Computed values

At the HSEsol level, Al3PAs2 (11-20) (#156) (6.0 Å thick) shows an ionization potential of 5.93 eV.

At the GGA-PBE level, rock-salt strontium sulphide (110) (#225) (8.6 Å thick) shows an ionization potential of 4.21 eV.

At the GGA-PBE level, ordered Sn0.5Si0.5O2 (110) (#20) (15.3 Å thick) shows an ionization potential of 8.27 eV.

At the r²SCAN+rVV10 level, a free-standing 2D crystal of Bi2S3 (bismuth trisulfide) (#166) (2L) shows an ionization potential of 6.37 eV.

At the PBE+D3(BJ) level, a free-standing 2D crystal of ordered InSe0.5S0.5 (#186) (3L) (remark: doubtful) shows an ionization potential of 5.99 eV.

At the PBE0@PBE level, the (001) face of magnesium hafnium oxide MgHf2O5 (#63) (15.7 Å thick) shows an ionization potential of 7.11 eV.

At the HSEsol level, alpha-PbO2-type titania (100) (4.5 Å thick) shows an ionization potential of 9.00 eV. When TiO2 (anatase, I41/amd) is measured, the ionisation energy is 7.3 eV (valence band maximum relative to vacuum).

According to GGA-PBE, Al2CS (11-20) (#160) (3.5 Å thick) has an ionization potential of 4.89 eV.

At the WC level, the (100) surface of In3Ga2As5 (Imm2) (4.2 Å film) shows an ionization potential of 5.14 eV.

At the LAK level, the (100) face of stishovite (silicon dioxide) (#136) (14.7 Å thick) shows an ionization potential of 9.09 eV. As measured, SiO2 (amorphous) has an ionisation energy of 9.4 eV.

At the GGA-PBE level, a free-standing 2D crystal of molybdic oxide-II (#11) (1L) shows an ionization potential of 8.45 eV. In the lab, MoO3 (Pnma) shows an ionisation energy of 9.5 eV.

According to HSE06@PBE, the (110) face of CdTe (cadmium(II) telluride) (6.8 Å thick) has an ionization potential of 5.61 eV. Experimentally, the (110) surface of CdTe (F-43m) has an ionisation energy of 5.8 eV ((110) face).

At the GGA-PBE level, Ga2AlPAs2 (100) (#119) (7.9 Å thick) shows an ionization potential of 5.10 eV.

At the GGA-PBE level, a sheet of W2Se3Te (C2/m) (2 layers) shows an ionization potential of 5.05 eV.

At the LDA level, thortveitite-type YDS (110) (16.3 Å thick) shows an ionization potential of 6.65 eV.

At the GGA-PBE level, ordered Si0.5Ge0.5O2 (110) (#109) (6.5 Å thick) shows an ionization potential of 8.70 eV.

According to r²SCAN, the (110) surface of AlN (F-43m) (20.1 Å film) has an ionization potential of 5.83 eV. When AlN (P63mc) is measured, the ionisation energy is 9.5 eV (air-exposed epitaxial film, unchanged after sputter and anneal, synchrotron ARUPS).

According to GGA-PBEsol, a free-standing 2D crystal of Ga8Te3SeS4 (remark: doubtful) has an ionization potential of 5.63 eV.

At the PBE+D3(BJ) level, the (11-20) face of barium lead hydride BaPbH6 (#166) (10.9 Å thick) shows an ionization potential of 4.69 eV.

At the r²SCAN level, the (001) face of open-framework elemental silicon (Si24) (#63) (H-passivated thin film, t = 12.7 Å) shows an ionization potential of 4.52 eV.

At the LDA level, cubic aluminium phosphide (110) (3.9 Å thick) shows an ionization potential of 6.20 eV.

According to GGA-PBE, ordered ZnSe0.2Te0.8 (100) (#82) (14.2 Å thick) has an ionization potential of 5.18 eV.

At the GGA-PBEsol level, α-magnesium dihydride (100) (20.1 Å thick) shows an ionization potential of 5.99 eV.

According to GGA-PBE, Cd3SSe2 (110) (#36) (4.2 Å thick) has an ionization potential of 5.99 eV.